Simulation summary

boron trisulfide (B₂S₃) (Cmc2₁), +0.5% uniaxial deformation along [100] / r2SCAN+D3(BJ) / calculated band gap 2.35 eV; vs observed: unstrained B2S3 (phase not stated): band gap 3.7 eV
InTeS (Cmcm), at 3 GPa / HSE / calculated band gap 0.00 eV
Al2CO (R-3m), at 12 GPa / B3PW91 / calculated band gap 2.43 eV
In₂VAsO₈ (Amm2) / HSE / calculated band gap 4.10 eV
Cs₂ThI₄Br₂ (C2/m) / LC-ωPBE / calculated band gap 9.04 eV
CdGaAsS (R3m), biaxially strained by +2% in the (0001) plane / HSE12 / calculated band gap 1.54 eV
CrPt₂Pd (P4/mmm) / HSE03 / calculated band gap 0.00 eV
ScZnPO (P4/nmm) / GGA-PBEsol / calculated band gap 0.83 eV
chalcopyrite magnesium silicon diphosphide, shear strain of +2.25% between the [100] and [001] directions / DSH / calculated band gap 2.17 eV; vs observed: unstrained MgSiP2 (I-42d): band gap 2.2 eV
Sn₂NiF₆ (P3̄) / SCAN0 / calculated band gap 5.80 eV
ordered LiI₀.₂₅Cl₀.₂₅Br₀.₅ (I4̄) / HSE / calculated band gap 5.63 eV
Ni3Sn2Pb (R32) / r2SCAN+rVV10 / calculated band gap 0.00 eV